GGA-PBEsol gives tin zinc sulfide (SnZnS2) (#187) (remark: doubtful: it includes the strain energy of another functional's geometry) a formation energy from the elements of -0.42 eV per atom. revTPSS predicts that Ru4GeSi3 (#146) (remark: doubtful: it includes the strain energy of another functional's geometry) has a formation energy from the elements of -0.65 eV per atom. GGA-PBE predicts that rubidium manganese germanide (Rb5MnGe8) (#166) has a formation energy from the elements of -0.09 eV per atom. Experimentally, SrO (Fm-3m) has a formation enthalpy of -592 kJ/mol (298 K, Kubaschewski thermochemical tables). MS2 gives strontium oxide (SrO) (#129) (remark: doubtful: it includes the strain energy of another functional's geometry) a formation energy from the elements of -2.48 eV per atom. MACE-MPA-0 (machine-learned potential) predicts that lanthanum ruthenium indium silicide (La2Ru6InSi3) (#25) (remark: doubtful: it relaxed to a cell whose proportions differ from the given one's by over 8%) has a formation energy from the elements of -0.45 eV per atom. r²SCAN predicts that ZrSiC2 (#160) has a formation energy from the elements of -0.11 eV per atom. PET-MAD-S 1.6 (machine-learned potential) predicts that yttrium gallium aluminum nitride (YGaAl4N6) (#8) has a formation energy from the elements of -1.40 eV per atom. PBE+D3(BJ) predicts that TaSnSe4 (P2/m) has a formation energy from the elements of -0.54 eV per atom.